DFT results

r²SCAN+rVV10 run on Ba2UZnO6 (Fm-3m), +1.5% biaxial strain in the (001) plane finished: V/N = 14.8 A^3/atom
PBEsol run on In₃GaTeS₃ (Pm), -1% biaxial strain in the (001) plane finished: V/N = 24.0 A^3/atom
PET-OMat-S (machine-learned potential) run on Au₇Ag (Fm3̄m) finished: V/N = 17.9 A^3/atom
OFR2 run on Nb₃Au₂ (I4/mmm) finished: V/N = 17.3 A^3/atom; vs measured: volume 17.34 Å³/atom (diffraction)
MACE-MPA-0+D3(BJ) (machine-learned potential) run on ZnV₂O₆ (Amm2) finished: V/N = 15.5 A^3/atom; vs measured: ZnV2O6 (C2): volume 11.07 Å³/atom (diffraction)
SevenNet-l3i5 (machine-learned potential) run on scheelite-type ScVO4 (I41/a), +0.5% biaxial strain in the (001) plane finished: V/N = 10.9 A^3/atom; vs measured: unstrained ScVO4 (I41/amd): volume 11.72 Å³/atom (diffraction)
HSE06 run on beta-MgMoO4 (C2/m), +1.5% uniaxial strain along [100] finished: V/N = 13.5 A^3/atom; vs measured: unstrained MgMoO4 (C2/m): volume 13.23 Å³/atom (293 K, diffraction)
HISS run on Ta₆FeSb₂ (P6̄2m) finished: V/N = 17.6 A^3/atom
AM05 run on In₂VAsO₈ (I4̄) finished: V/N = 11.0 A^3/atom
PET-MAD-S 1.6 (machine-learned potential) run on CoVO₄ (Cmmm) finished: V/N = 9.0 A^3/atom
r2SCAN run on Pt3Si (C2/m), +0.75% biaxial strain in the (001) plane finished: V/N = 15.0 A^3/atom
PBEsol run on InGa₆Sb₅As₂ (R3m) finished: V/N = 27.7 A^3/atom